TiNb10VB24 (P-6m2); r2SCAN meta-GGA; formation energy from the elements: -0.8 eV/atom
FeAl2Si (P63/mmc); r2SCAN meta-GGA; bulk elastic modulus: 161 GPa
AlCuS3Se2Zn3 (C222), As_Se defect; the study of a defect (r²SCAN, against HSE06's band edges, with one trapped carrier's self-interaction removed); mid-gap defect formation energy in the most favourable chemical-potential limit: 0.54 eV
Ta2TcB2 (Pmmn), (001) surface; RPBE; ΔE_ads of undissociated N2 at the RPBE level: -1.15 eV
N8Sr2Zr5 (Cm), He_i defect; r2SCAN meta-GGA; change in total magnetization of the cell upon insertion of one He atom: 0.00 μ_B
Y2Os2O7 (Fd-3m), neutral O vacancy, O-rich; r2SCAN meta-GGA; energy of formation: 4.2 eV
ordered ZnTe0.25S0.75 (P3m1); r2SCAN meta-GGA; formation energy from the elements: -0.8 eV/atom
Ra4Sb3 (I-43d); GGA-PBEsol; theoretical density: 7.03 g/cm^3; decomposition energy (negative if stable): 32 meV/atom; Fermi-level density of states: 1.29 per eV per atom
Ge5Tc3 (P-4n2); r2SCAN meta-GGA; formation energy from the elements: -0.2 eV/atom
LiBaMgGaSiN4 (I-4); r²SCAN+rVV10; modulus of rigidity: 70 GPa; Young's modulus E: 177 GPa
As6InSi18 (C2/m); r2SCAN meta-GGA; theoretical density: 3.05 g/cm^3; decomposition energy (negative if stable): 80 meV/atom; E_coh per atom: 4.15 eV/atom; Fermi-level density of states: 0.23 per eV per atom
AlIr2O6(210) surface (Pbcn); r2SCAN meta-GGA; E_surf: 1.6 J/m²
TaSbO5 (Cc); r2SCAN meta-GGA; volume: 12 A^3/atom
LaNi2H6 (P6/mmm), (10-11) surface; r2SCAN meta-GGA (remark: on (10−11), nearest to Ni); r2SCAN activation energy for dissociation of adsorbed H2: 1.00 eV; H2 dissociation barrier starting from the gas-phase molecule at the r2SCAN level: 0.88 eV; r2SCAN final-state (FS) energy of H2 split into neighbouring adsorbates: 0.07 eV; r²SCAN transition state energy for dissociative chemisorption of H2: 0.88 eV
Cs2O3Ti(100) surface (Cmcm); r²SCAN+rVV10; ionization potential: 3.5 eV
Ca2Cs2HfO10Ta2 (P21/c); r2SCAN meta-GGA; magnetic moment per atom: 0.0 Bohr magnetons per atom
BV2 (I4/mcm); r2SCAN meta-GGA; volume: 10 A^3/atom
NiPt2 (P63/mmc); r2SCAN meta-GGA; volume: 14 A^3/atom
BeMgP4Sn2 (I-4); r2SCAN meta-GGA; magnetic moment per atom: 0.0 Bohr magnetons per atom
Mg2N4TiZr (P2/m); r²SCAN+rVV10; modulus of rigidity: 153 GPa; Young's modulus E: 368 GPa
Mg8InTe6Se3 (P1); HSEsol; calculated band gap: 1.1 eV
CuK2O8V2 (P4bm); r²SCAN+U; magnetic moment per atom: 0.0 Bohr magnetons per atom
Hf3Os2Pd2(001) surface (I4/mmm); r2SCAN meta-GGA; electron work function: 4.8 eV
SiHSeF (Pm); derived from HSE06, and from the study of self-trapping (r²SCAN+rVV10, with the carrier's self-interaction removed); calculated energy gap minus the level depth of the self-trapped hole polaron: 3.53 eV
AlLa3S7Zn (P63); HSE06 hybrid DFT; calculated band gap: 3.3 eV
BN (R3m); HSE06 hybrid DFT; calculated smallest direct gap: 9.19 eV [lab value: BN (hexagonal (layered), P63/mmc): smallest direct gap = 6.42 eV (film, 300 K, photocurrent excitation spectroscopy)]
Au4IrPd11Sb3Sn13 (P3m1); DFT-LDA; volume: 20 A^3/atom
TlAg15Mg8Ge8Se32 (P2); HSEsol; formation energy from the elements: -0.6 eV/atom
B12BeH12 (R-3); r2SCAN meta-GGA; volume: 9 A^3/atom
Bi5Er8Pb3Te24 (Cm); r²SCAN+rVV10; modulus of rigidity: 14 GPa; Young's modulus E: 38 GPa
Ba3O12Sc2Te2 (P42/mcm); HSE06 hybrid DFT; calculated band gap: 4.6 eV
Mg3Ga2Se6 (C2); r2SCAN meta-GGA; magnetic moment per atom: 0.0 Bohr magnetons per atom